We ran r²SCAN on tetragonal ZrTaC₂ (P4/nmm, tetragonal) and found that its density of electronic states g(E) within roughly 0.2 eV on either side of the Fermi level is 0.219 states/eV per atom. We ran GGA-PBEsol on cubic ordered K₁.₇₅Na₀.₂₅S (P-43m, cubic) and found that its B0 is 21 GPa. When TiB2 (P6/mmm) is measured, the formation enthalpy is -71 kcal/mol (C32, hexagonal). We ran r²SCAN on AlB2-type TiB2 (P6/mmm) and found that its formation enthalpy is -1.12 eV atom⁻¹. When rhombohedral Hf₂CN (R3m, rhombohedral) is calculated with GGA-PBEsol, the volume per atom is 14.9 A^3/atom. When cubic Li₃AuO (Pm-3m, cubic) is calculated with MACE-MPA-0 (machine-learned potential), the volume per atom is 12.8 A^3/atom. In experiments on MgO (Fm-3m), the Young's modulus is 315 GPa (ceramic, 293 K). In experiments on MgO (rock salt, Fm-3m), the shear modulus is 130.3 GPa (single crystal, 300 K, Brillouin light scattering with XRD). When wurtzite MgO (P63mc) is calculated with GGA-PBEsol, the hole effective mass mh* harmonically averaged over directions is 0.972 m_e, the Hill shear modulus is 41.08 GPa, the Hill-averaged Young's modulus is 110.0 GPa, the elastic stiffness coefficient c11 is 195.5 GPa and the elastic stiffness coefficient c12 is 104.4 GPa. In experiments on NaF (Fm-3m), the shear modulus is 31.4 GPa (298 K, ultrasonic pulse superposition), the Young's modulus is 76 GPa, the C11 is 97 GPa (295 K), the C12 is 24.6 GPa (at 300 K, on a single crystal) and the C44 is 28 GPa (single crystal). We ran GGA-PBEsol on rock-salt NaF (Fm-3m) and found that its Hill shear modulus is 31.49 GPa, its Hill-averaged Young's modulus is 77.74 GPa, its elastic stiffness coefficient c11 is 102.8 GPa, its elastic stiffness coefficient c12 is 21.77 GPa and its elastic stiffness coefficient c44 is 26.59 GPa. We ran WC on trigonal SrGaGeH (P3m1, trigonal) (+1.5% biaxial strain in the (0001) plane, other dimensions held) and found that its strain energy per atom is 3.812 meV per atom and its average in-plane stress (σxx + σyy)/2 (tensile > 0) is 2.421 GPa. In the lab, Cu2O (Pn-3m) shows a volume of 12.96 Å³/atom (diffraction). We ran MACE-MPA-0 (machine-learned potential) on cuprite Cu₂O and found that its volume per atom is 13.2 A^3/atom. When ThCr2Si2-type Co₂ScSi₂ is calculated with GGA-PBEsol, the elastic stiffness coefficient c33 is 300.3 GPa, the elastic stiffness coefficient c44 is 101.1 GPa, the isotropic Poisson ratio (VRH) is 0.263, the longitudinal sound speed in the polycrystalline material is 7.397 km s⁻¹, the speed of sound (shear waves, polycrystal) is 4.196 km s⁻¹ and the elastic Debye temperature θD is 586.9 K. When B2 CoAl (Pm-3m, cubic) is calculated with GGA-PBE, the volume per atom is 11.5 A^3/atom. We ran PET-OMAD-S (machine-learned potential) on Ge3C (P-4m2) and found that its volume per atom is 16.8 A^3/atom.